Computed values

Calculations on a Cu-for-Rh substitution (CuRh) in HfRhCoIn (space group I4̄m2) (1-in-8 replacement) with GGA-PBEsol yield a unit-cell parameter a of 4.446 Å, a c-axis lattice parameter of 6.307 Å, a ⟨d_NN⟩ (dopant site, 8-fold coordination) of 2.701 Å and a volumetric strain based on volume per atom of -0.404 %.
With r2SCAN meta-GGA, we obtain for η-carbide-type Ti₃Cu₃O a unit-cell parameter a of 11.17 Å. As measured, it has a = 11.24 Å (diffraction).